DFT results

* WMo₃S₈ (space group #44): GFN1-xTB (tight binding) (remark: doubtful: it relaxed to a cell whose proportions differ from the given one's by over 8%) bulk modulus B 56 GPa
* PtMn (space group P4/mmm): WC computed band gap 0.00 eV; vs experiment: band gap = 0 eV (metallic, no gap)
* TiPtSe₄ (space group #11): rev-vdW-DF2 formation energy -0.73 eV atom⁻¹
* AgAu₂Bi (space group #216): DFT-PBE formation energy 0.09 eV atom⁻¹